* Sc3GeSe2 (space group Immm): r2SCAN volume 20.6 Å3/atom
* cubic calcium protactinium fluoride (CaPaF6) (space group Fm-3m, #225): r2SCAN volume 22.1 Å3/atom
* orthorhombic Hf2Pd2Au intermetallic (space group Cmcm, #63): r2SCAN volume 17.9 Å3/atom
* monoclinic sodium zirconium telluride (Na2ZrTe3) (space group C2/m, #12): r2SCAN volume 30.1 Å3/atom
* orthorhombic La3Ge2Cl (space group Immm, #71): r2SCAN volume 29.7 Å3/atom
* tetragonal BaZnSbF (space group P4/nmm, #129): r2SCAN volume 24.2 Å3/atom [experiment: volume = 24.08 Å³/atom (293 K, diffraction)]
* Y12MgNi6 (space group Im-3): r2SCAN volume 24.6 Å3/atom
* Ba3GaN3 (space group P63/m): HSE06 volume 22.9 Å3/atom
* rhombohedral lanthanum tin selenide (La2SnSe) (space group R-3m, #166): HSE06 volume 32.2 Å3/atom
* cubic Zn4OTe3 (space group P-43m, #215): HSE06 volume 23.7 Å3/atom
* tetragonal Cu3AsS4: r2SCAN volume 18.1 Å3/atom [experiment: Cu3AsS4 (Pmn21): volume = 18.37 Å³/atom (diffraction)]
* cadmium thiogallate (CdGa2S4): HSE06 volume 23.1 Å3/atom [experiment: volume = 22.37 Å³/atom (diffraction)]
* CaCu2Ga2 (space group P4/nmm): r2SCAN volume 17.4 Å3/atom
* cubic PtIn6Ge2O9 (space group Fm-3m, #225): r2SCAN volume 14.3 Å3/atom [experiment: volume = 14.14 Å³/atom (293 K, diffraction)]
* monoclinic CuAuSiO3 (space group Cc, #9), without spin polarization: r2SCAN volume 13.4 Å3/atom
* cubic magnesium rhodium antimonide (MgRhSb) (space group F-43m, #216): r2SCAN volume 19.9 Å3/atom
* Fe6GaAl5 (space group Cmmm): r2SCAN volume 12.8 Å3/atom
* Pt4Si (space group P4/nmm): r2SCAN volume 15.4 Å3/atom
* hexagonal lithium barium arsenide (LiBaAs) (space group P-6m2, #187): r2SCAN volume 27.2 Å3/atom
* CuMnTeO6 (space group Pc): r2SCAN+U volume 10.3 Å3/atom
* orthorhombic lanthanum neodymium telluride (LaNdTe3) (space group Pnma, #62): r2SCAN+rVV10 volume 33.5 Å3/atom
* PbPo (space group Fm-3m): HSE06 volume 36.7 Å3/atom [experiment: volume = 35.77 Å³/atom (diffraction)]
* rhombohedral vanadium molybdenum oxide (V3MoO6) (space group R3, #146): HSE06 volume 10.4 Å3/atom
* rhombohedral potassium zirconium telluride (KZr2Te4) (space group R-3m, #166): optB86b-vdW volume 30.3 Å3/atom
* orthorhombic scandium copper germanide (Sc3Cu4Ge4) (space group Immm, #71): r2SCAN volume 15.7 Å3/atom
* tetragonal scandium nitride (Sc5N4) (space group I4/m, #87): r2SCAN volume 12.8 Å3/atom
* stibioclaudetite (SbAsO3) (space group P21/c, #14): r2SCAN+rVV10 volume 15.9 Å3/atom [experiment: volume = 16.33 Å³/atom (diffraction)]
* AlSiO3 (space group P-31m): r2SCAN volume 11.3 Å3/atom
* NaBiO3 (space group Pnma): r2SCAN volume 12.9 Å3/atom [experiment: NaBiO3 (R-3): volume = 14.31 Å³/atom (diffraction)]
* monoclinic ordered Hf0.5Zr0.5O2 (space group P21, #4): r2SCAN volume 11.3 Å3/atom
* tetragonal silver beryllium tin selenide (Ag2BeSnSe4) (space group I-4, #82): r2SCAN volume 24.5 Å3/atom
* hexagonal mercury phosphide (HgP2) (space group P63/mmc, #194): r2SCAN+rVV10 volume 22.5 Å3/atom